Simulation summary

formula, symmetry, functional, volume [Å³/atom], experiment
scandium palladium silver silicide (Sc2Pd3AgSi4), "P4/nmm, No. 129", r2SCAN, 16.4, -
Pb5Br4F6, "I4/mmm, No. 139", r2SCAN, 21.5, -
Mg-Ni-Ga compound MgNi4Ga3, "Im-3m, No. 229", r2SCAN, 12.2, -
iron(III) oxyhydroxide, "P2_12_12_1, No. 19", r2SCAN+U, 8.3, FeO(OH) (Cmc21): volume = 9.32 Å³/atom (diffraction)
strontium iron niobate, "P4/mbm, No. 127", r2SCAN+U, 12.5, -
cobalt manganese oxide (CoMnO4), "I4_1md, No. 109", r2SCAN, 8.8, -
potassium barium strontium arsenide (K2BaSrAs2), "Pmn2_1, No. 31", r2SCAN+rVV10, 34.9, -
Ba2Pt3H12, I4/mmm, r2SCAN, 12.1, -
Li2BeGeO4, Pc, r2SCAN+rVV10, 9.2, -
RbLuInF7, Cc, r2SCAN, 15.3, -
Mo-Pt compound MoPt3, "Pm-3m, No. 221", PBE, 15.7, -
barium tantalum molybdenum oxide (Ba2TaMoO6), "Fm-3m, No. 225", HSE06, 13.7, -